DFT results

NbW2Ge3Si3 (I4mm) | PET-OMat-S (machine-learned potential) | minimum optical phonon frequency ω_min at the Γ point (imaginary modes negative): 92.86 cm^-1
ZrSnSi2O8 (Immm) | rigid-ion Morse (force field) | minimum optical phonon frequency ω_min at the Γ point (imaginary modes negative): -252.1 cm^-1
KLaSn2O6 (P4/mmm) | SevenNet-l3i5 (machine-learned potential) | minimum optical phonon frequency ω_min at the Γ point (imaginary modes negative): 38.64 cm^-1
InGa2As3 (I-4m2) | DFT (PBEsol) | minimum optical phonon frequency ω_min at the Γ point (imaginary modes negative): 54.14 cm^-1
CSi3 (R3m) | DFT-LDA | minimum optical phonon frequency ω_min at the Γ point (imaginary modes negative): 147.3 cm^-1
Hf3Nb5N8 (Pmm2) | PET-OMat-S (machine-learned potential) | minimum optical phonon frequency ω_min at the Γ point (imaginary modes negative): 95.08 cm^-1
Si3Ge2Sn (P3m1), +3.6% biaxial (0001) strain at constant perpendicular cell length | GFN1-xTB (tight binding) | minimum optical phonon frequency ω_min at the Γ point (imaginary modes negative): 46.18 cm^-1
AgMgN (P63/mmc) | PET-OMat-S (machine-learned potential) | minimum optical phonon frequency ω_min at the Γ point (imaginary modes negative): -110.3 cm^-1
PbSrFeBiO6 (F-43m) | CHGNet 0.3.0 (machine-learned potential) (remark: not the ground state) | minimum optical phonon frequency ω_min at the Γ point (imaginary modes negative): -176.4 cm^-1
PbPt3S4 (Pmmm) | PET-OMAD-S (machine-learned potential) | minimum optical phonon frequency ω_min at the Γ point (imaginary modes negative): -45.61 cm^-1
Ru5Co3Ni2 (Cmmm) | MACE-MPA-0 (machine-learned potential) | minimum optical phonon frequency ω_min at the Γ point (imaginary modes negative): 99.76 cm^-1
BaFCl (F-43m), at 4 GPa | DFT-LDA | minimum optical phonon frequency ω_min at the Γ point (imaginary modes negative): 137.7 cm^-1
hcp Ru (P63/mmc) | SevenNet-0 (machine-learned potential) | minimum optical phonon frequency ω_min at the Γ point (imaginary modes negative): 32.81 cm^-1
D022 MoAl3 | PET-MAD-S 1.6 (machine-learned potential) | minimum optical phonon frequency ω_min at the Γ point (imaginary modes negative): 195.4 cm^-1
ZrTa5C6 (P-3m1) | PET-OMAD-S (machine-learned potential) | minimum optical phonon frequency ω_min at the Γ point (imaginary modes negative): 71.05 cm^-1
ordered Al0.5Ga0.5N (P3m1) | DFT (PBEsol) | minimum optical phonon frequency ω_min at the Γ point (imaginary modes negative): 181.2 cm^-1 | one-third of the trace of the high-frequency dielectric tensor: 5.128 | mean long-wavelength refractive index: 2.264 | birefringence Δn (ne − no): 0.037 [experiment: Al0.5Ga0.5N (alloy, P63mc): electronic permittivity 4.4 (film, in the basal plane, infrared ellipsometry)]
α-Ta2C (P-3m1), +2% biaxial strain in the (0001) plane, other dimensions held | SevenNet-0 (machine-learned potential) | minimum optical phonon frequency ω_min at the Γ point (imaginary modes negative): 117.7 cm^-1
BaAlGe (P-6m2), under biaxial strain of +1.5% in the (0001) plane | DFT (PBEsol) | minimum optical phonon frequency ω_min at the Γ point (imaginary modes negative): 45.84 cm^-1
rutile-type WO2 | PET-MAD-S 1.6 (machine-learned potential) | minimum optical phonon frequency ω_min at the Γ point (imaginary modes negative): 142.1 cm^-1
As2Si3O9 (P63/m) | MACE-MPA-0+D3(BJ) (machine-learned potential) | minimum optical phonon frequency ω_min at the Γ point (imaginary modes negative): 63.87 cm^-1
ordered TiGa0.5Al0.5 (Pmm2) | PET-OMat-S (machine-learned potential) | minimum optical phonon frequency ω_min at the Γ point (imaginary modes negative): 105.8 cm^-1
LiBiCl4 (C2/m) | MACE-MPA-0+D3(BJ) (machine-learned potential) | minimum optical phonon frequency ω_min at the Γ point (imaginary modes negative): 67.61 cm^-1
ordered Mg0.5Cd0.25Zn0.25S (P4/mmm) | DFT (PBEsol) | minimum optical phonon frequency ω_min at the Γ point (imaginary modes negative): -33.98 cm^-1
Pb2NbZrO6 (P4/mmm) | MACE-MPA-0 (machine-learned potential) | minimum optical phonon frequency ω_min at the Γ point (imaginary modes negative): -123.3 cm^-1
ZrSnTe4, freestanding sheet | MACE-MPA-0 (machine-learned potential) | minimum optical phonon frequency ω_min at the Γ point (imaginary modes negative): 28.68 cm^-1
SnWO5 (Pmc21) | DFT (PBE) | minimum optical phonon frequency ω_min at the Γ point (imaginary modes negative): -26.38 cm^-1
ordered Sn0.5Si1.5Ge3Pb (P31m), under biaxial strain of -0.8% in the (0001) plane | DFT (r2SCAN) | minimum optical phonon frequency ω_min at the Γ point (imaginary modes negative): 44.57 cm^-1
CuPt-ordered Ga2AsSb (R3m) | PET-OMat-S (machine-learned potential) | minimum optical phonon frequency ω_min at the Γ point (imaginary modes negative): 49.82 cm^-1
BiScSe2Te (R3m) | PBE+D3(BJ) | minimum optical phonon frequency ω_min at the Γ point (imaginary modes negative): 51.55 cm^-1
4H-Ge, under biaxial strain of -2% in the (0001) plane | DFT (r2SCAN) | minimum optical phonon frequency ω_min at the Γ point (imaginary modes negative): 51.50 cm^-1
CoFe2Ni (P4/mmm) | EAM (force field) | minimum optical phonon frequency ω_min at the Γ point (imaginary modes negative): 194.6 cm^-1
B2NP (P3m1), ε_[0001] = +3%, uniaxial | PET-OMat-S (machine-learned potential) | minimum optical phonon frequency ω_min at the Γ point (imaginary modes negative): 253.5 cm^-1